DFT results

Task: estimate the PBEsol+SOC result for intermetallic TaRuCoGa (F-43m) ((111)-plane biaxial strain: +1%).
Answer: magnetic moment 0.24 μB per atom

Q: What does DFT-LDA give for Li2CN2 (I4/mmm) (+1% biaxial strain in the (001) plane, other dimensions held)?
A: The lowest optical phonon frequency at Γ (imaginary shown as negative) is 292.4 cm-1, the one-third of the trace of the high-frequency dielectric tensor is 2.813, the n_avg (long-wavelength limit, mean over directions) is 1.677 and the birefringence Δn (ne − no) is 0.458.

Task: estimate the r2SCAN meta-GGA result for ZnSiO3 (Ibam) (ε_[001] = +2%, uniaxial).
Answer: one-third of the trace of the high-frequency dielectric tensor 2.589 and n_avg (long-wavelength limit, mean over directions) 1.609
As measured, unstrained ZnSiO3 (amorphous) has a refractive index of 1.65 (at 589 nm).

Q: What does r²SCAN+rVV10 give for Sn5Se7 (P-3m1) (on the lattice of Sn5Te7)?
A: The calculated band gap is 0.00 eV.

Task: estimate the PET-OMAD-S (machine-learned potential) result for the zirconium bismuth antimonide Zr3Bi2Sb (Cmcm).
Answer: bulk modulus B 93 GPa

Task: estimate the AM05 result for the strontium hafnium molybdenum oxide Sr2HfMoO6 (Fm-3m) (in the Ba2HfMoO6 lattice) (remark: doubtful: the cells may be in different spin or electronic states, so their differences needn't come from the stated change).
Answer: density of electronic states g(E) within roughly 0.2 eV on either side of the Fermi level 0.431 states/eV per atom

Task: estimate the DFT (PBEsol) result for the cesium cadmium scandium chloride Cs4CdSc2Cl12 (R-3m) (remark: doubtful).
Answer: CBM effective mass 1.87 m_e

Task: estimate the r²SCAN+D3(BJ) result for the niobium tungsten sulfide NbWS4 (R3m).
Answer: density of electronic states g(E) within roughly 0.2 eV on either side of the Fermi level 0.434 states/eV per atom

Task: estimate the DD-RSH-CAM result for In2AsPO6 (R3m).
Answer: calculated band gap 4.67 eV

Q: What does LAK give for ordered Ge0.9Sn0.1 (I-4) (remark: doubtful: it includes the strain energy of another functional's geometry)?
A: The E_f is 0.04 eV atom⁻¹.

Task: estimate the r2SCAN meta-GGA result for ScMnSnN (P-6m2).
Answer: ρ 5.996 g/cc, mean nearest-neighbour distance 2.393 Å, lattice constant a 3.266 Å, cell parameter along the c axis 13.94 Å and Mn-site bond length averaged over the 3 nearest neighbours 2.226 Å

Q: What does r²SCAN+D3(BJ) give for the hafnium tantalum tin telluride HfTaSnTe6 (P3m1) (ε_[11-20] = +2%, uniaxial)?
A: The cell volume per atom is 30.5 Å³ per atom.

Task: estimate the DFT (PBEsol) result for the lanthanum lutetium vanadium oxide LaLuV2O8 (I-4m2) ((100)-plane biaxial strain: -0.8%) (remark: doubtful).
Answer: orientationally averaged effective hole mass (harmonic average) 1.512 m_e

Task: estimate the OFR2 result for Ti3Ru2Ir (I4/mmm) (I4/mmm order with 67% unlike pairs) (remark: doubtful: it includes the strain energy of another functional's geometry).
Answer: E_f -0.81 eV atom⁻¹

Q: What does DFT (PBEsol) give for the lithium molybdenum sulfide Li2MoS4 (Fd-3m)?
A: The lowest optical phonon frequency at Γ (imaginary shown as negative) is 77.30 cm-1 and the birefringence Δn (ne − no) is 0.000.

Q: What does SCAN+rVV10 give for Sn2PtS3Se3 (P3m1) (ε_[1-100] = +1%, uniaxial)?
A: The calculated band gap is 0.45 eV.

Q: What does revTPSS give for ReCr5 (Cmmm) (remark: doubtful: it includes the strain energy of another functional's geometry)?
A: The E_f is 0.04 eV atom⁻¹.

Task: estimate the r²SCAN+D3(BJ) result for C12H14N2O2S4 (P21/c).
Answer: cell volume per atom 10.8 Å³ per atom
Experiment gives it a volume of 11.36 Å³/atom (296 K, diffraction).

Task: estimate the MACE-MPA-0 (machine-learned potential) result for Rb2Ga2As2O (C2/m).
Answer: bulk modulus B 28 GPa

Q: What does DFT (PBEsol) give for Ca2LaPt2PdSn3 (Amm2) (remark: without LO-TO splitting)?
A: The highest optical phonon frequency at Γ is 200 cm-1.

Task: estimate the DFT (PBEsol) result for CrPt4Ni3 (I4/mmm) (-3.6% uniaxial strain along [001], other dimensions held).
Answer: magnetic moment 0.40 μB per atom

Task: estimate the r2SCAN meta-GGA result for Nb3W4Mo (I4/mmm) (I4/mmm order with 50% unlike pairs).
Answer: calculated band gap 0.00 eV

Q: What does HSE06 hybrid DFT give for Ge3SbO4F3 (P1) (in the Ge3PO4F3 lattice)?
A: The calculated band gap is 3.18 eV.

Task: estimate the DFT (PBEsol) result for K2TeAt6 (I4/m).
Answer: elastic tensor component C33 25.02 GPa, elastic tensor component C44 3.18 GPa, Poisson's ratio νH in the Hill approximation 0.356, longitudinal wave speed cL in a polycrystal 1.845 km/s, speed of sound (shear waves, polycrystal) 0.873 km/s and elastic Debye temperature θD 83.39 K

Task: estimate the r2SCAN meta-GGA result for the barium ytterbium nickel oxide BaYb2NiO5 (Immm).
Answer: cell volume per atom 13.1 Å³ per atom
In the lab, BaYb2NiO5 (Immm) shows a volume of 13.11 Å³/atom (diffraction).

Task: estimate the r2SCAN meta-GGA result for the niobium iron silicide NbFe2Si (Fm-3m).
Answer: reflectance R at λ = 589 nm 53.56 %, 589 nm refractive index 5.982, absorption index k at 589 nm 1.665, 193 nm refractive index 1.734 and absorption index k at 193 nm 2.335

Q: What does PBEsol+DMFT give for the magnesium zinc molybdenum nitride MgZnMo2N4 (P-3m1)?
A: The maximum long-time d-shell magnetic moment in the paramagnetic phase is 0.000 μ_B and the largest instantaneous d-electron local moment is 1.654 μ_B.

Task: estimate the optB88-vdW result for CdZnTe2 (R3m) (-3% biaxial strain in the (0001) plane).
Answer: calculated band gap 0.53 eV

Task: estimate the DFT (PBEsol) result for the lithium niobium oxide Li3NbO4 (I-43m).
Answer: calculated lowest direct bandgap 3.954 eV

Q: What does DFT (PBEsol) give for the silver thallium manganese telluride AgTlMnTe2 (F222)?
A: The cell volume per atom is 26.7 Å³ per atom.

Task: estimate the r2SCAN meta-GGA result for CaBiSe2Br (C2/m) (+1.5% biaxial strain in the (001) plane, other dimensions held).
Answer: orientationally averaged effective hole mass (harmonic average) 2.197 m_e, strain energy Es 2.852 meV/atom and average in-plane stress (tensile positive) 1.024 GPa

Task: estimate the r2SCAN meta-GGA result for TaNbAu8Ag2 (P4/mmm) (+1.5% uniaxial strain along [001]).
Answer: cell volume per atom 17.5 Å³ per atom